DFT results

| Compound | Symmetry | Case | Method | Atomic volume [Å^3/atom] | experiment |
|---|---|---|---|---|---|
| Zr4Ta4AgAu3 | I4mm | - | DFT (r2SCAN) | 19.2 | - |
| Zr$_3$In | P6$_3$/mmc | - | MS1 | 22.3 | Zr3In (Pm-3m): volume 22.18 Å³/atom (diffraction) |
| Li$_2$ZrCl$_6$ (LZC) | R-3 | - | DFT-LDA | 20.6 | - |
| In$_2$Al$_2$P$_3$Sb | R3m | (11-20) in-plane biaxial strain of +2% | DFT-LDA | 25.1 | - |
| AlGa3S4Te2 | Cm | - | DFT (PBEsol) | 25.1 | - |
| In4GaP2Sb3 | R3m | - | HISS | 29.3 | - |
| Al$_3$NP$_2$ | Imm2 | - | DFT (PBEsol) | 16.4 | - |
| MgCdS$_2$ | R3m | (0001) in-plane biaxial strain of -0.75% | DFT (r2SCAN) | 23.8 | - |
| Zr$_3$SiO | Cmcm | - | DFT (r2SCAN) | 16.5 | - |
| CoPdNi2In | P3m1 | - | DFT (r2SCAN) | 14.6 | - |
| Ca$_6$MgCd$_3$In$_2$ | I4mm | - | DFT (PBEsol) | 27.4 | - |
| Fe$_2$Pt$_3$Co | C2/m | - | r²SCAN+rVV10 | 13.6 | - |
| K$_2$GeBr$_4$ | C2/m | (001) in-plane biaxial strain of -1% | DFT (PBEsol) | 30.6 | - |
| ZrSi$_2$ (zirconium disilicide) | P6$_2$22 | - | MACE-MPA-0 (machine-learned potential) | 16.2 | ZrSi2 (Cmcm): volume 16.79 Å³/atom (diffraction) |
| InGa$_3$P$_2$Sb$_2$ | Pm | under uniaxial strain of -3% in the [100] direction | DFT (PBEsol) | 24.8 | - |
| AgCu$_8$ | I4/mmm | (001) in-plane biaxial strain of +2.4% | hybrid DFT (HSE06) | 12.7 | - |
| CrB-type YCo | - | - | DFT (PBEsol) | 19.2 | - |
| Mg4PdCu | I422 | - | DFT (r2SCAN) | 18.3 | - |
| Rb$_2$CaCl$_2$I$_2$ | I4/mmm | (001) in-plane biaxial strain of +1% | DFT-LDA | 35.5 | - |
| ZnAl$_6$SiN$_8$ | P-42m | - | DFT (PBEsol) | 10.4 | - |
| Mg$_3$Te$_2$S | Cc | pressure: 1.5 GPa | vdW-DF-cx | 29.2 | - |
| Pb5SSe3Te | I4mm | -0.75% uniaxial strain along [001] | PET-OMat-S (machine-learned potential) | 30.7 | - |
| Mo$_2$Si$_3$C$_5$ | R3m | under uniaxial strain of -0.5% in the [0001] direction | HISS | 11.1 | - |
| Rh4As4SO3 | Cm | - | DFT (r2SCAN) | 14.6 | - |